Simulation summary

Formula & Space group & System & measured & Functional & Result \\
\hline
OV⁰ in 3C-SiC at (+1.5, +1.5, −1)% strain & - & - & - & ΔSCF r2SCAN & zero-phonon line 1.016 eV \\
NbS$_3$ & P-1, triclinic & spin polarization neglected & NbS3 (P-1): band gap = 1.0 eV (photoconduction edge) & PBE & calculated bandgap energy 0.36 eV \\
(11-20)-oriented ZnIn$_2$Al$_2$O$_7$ surface & R3m, rhombohedral & - & - & r2SCAN & ionization potential 6.01 eV \\
BaCa$_3$Ti$_2$O$_7$(O$_2$) & Pmc2$_1$, orthorhombic & - & - & r2SCAN & enthalpy of formation -3.12 eV per atom \\
CaO$_2$ & I4/mmm, tetragonal & - & - & r2SCAN+rVV10 & cell volume per atom 11.8 Å³ per atom \\
BaCa2(O2)3 & C2/c & - & - & r2SCAN+rVV10 & crystal density 4.20 g/cc; crystal binding energy relative to isolated atoms 4.81 eV per atom \\
(10-11)-oriented Au$_5$Sn surface & P-62m, hexagonal & - & - & r2SCAN & surface energy γ 0.65 J/m2 \\
TiReCoSi & F-43m & - & - & r2SCAN & enthalpy of formation -0.48 eV per atom \\